Simulation summary

TaSn2S5Se [P3m1, #156]
functional: PBE+D3(BJ)
volume: 21.6 Å³ per atom

TiOs [Pm-3m], on the lattice of HfOs
functional: PBE
theoretical band gap: 0.00 eV
experimental value: unstrained TiOs (B2, Pm-3m): band gap = 0 eV (a metal, no gap)

ordered AlP0.75As0.25 [Amm2, #38], -1.2% uniaxial deformation along [010]
functional: GFN1-xTB (tight binding)
volume: 21.3 Å³ per atom

Sc2NiSe4 [Fd-3m, #227]
functional: PET-OMat-S (machine-learned potential)
remark: not the ground state
volume: 23.2 Å³ per atom

Pb2TiSnO6 [P4/mmm, #123]
functional: MACE-MPA-0 (machine-learned potential)
remark: without LO-TO splitting
highest zone-center phonon frequency: 704 cm⁻¹

PtSi [P4/nmm, #129]
functional: PBE
remark: without LO-TO splitting
highest zone-center phonon frequency: 376 cm⁻¹

Ga5AlN6 [Cm, #8], biaxially strained by +1.5% in the (001) plane
functional: PBE
hole mass (harmonic mean over directions): 0.440 m_e
energy relative to the unstrained cell: 5.251 meV/atom
mean in-plane stress, positive in tension: 4.871 GPa

cubic Li3Bi [Fm-3m], -1.2% biaxial strain in the (001) plane
functional: PBE
remark: without LO-TO splitting
highest zone-center phonon frequency: 325 cm⁻¹

ZrOs2 [P63/mmc, #194], at p = 4.5 GPa
functional: r2SCAN
density of states within about 0.4 eV of the Fermi level: 0.835 states/eV per atom

β-InSe, biaxially strained by -0.8% in the (0001) plane
functional: PBE+D3(BJ)
energy relative to the unstrained cell: 0.926 meV/atom
mean in-plane stress, positive in tension: -0.620 GPa

MnPS3 [C2/m]
functional: HSE06
theoretical smallest direct gap: 3.062 eV
largest spin moment on one atom: 4.444 μB
experimental value: band gap = 3.0 eV, ordered moment = 4.43 μB (monoclinic layered, antiferromagnetic, for Mn, neutron powder diffraction)

Hf2ZrTiN4 [Cm, #8], biaxially strained by +3% in the (001) plane
functional: PBE
density of states within about 0.2 eV of the Fermi level: 0.372 states/eV per atom

AuHgPbSb2 [Cm]
functional: PBEsol+D3
density of states within about 0.2 eV of the Fermi level: 0.389 states/eV per atom

Cs2S3 [Cmc21], +1% biaxial strain in the (010) plane
functional: PBEsol
remark: without LO-TO splitting
highest zone-center phonon frequency: 460 cm⁻¹

L10-ordered IrMn, biaxially strained by +2.4% in the (110) plane
functional: SevenNet-l3i5 (machine-learned potential)
energy relative to the unstrained cell: 11.66 meV/atom
mean in-plane stress, positive in tension: 5.408 GPa

ordered Sn0.5Si0.5Se2 [C2, #5], biaxially strained by -1.5% in the (010) plane
functional: PBE
mean electron effective mass: 0.46 electron masses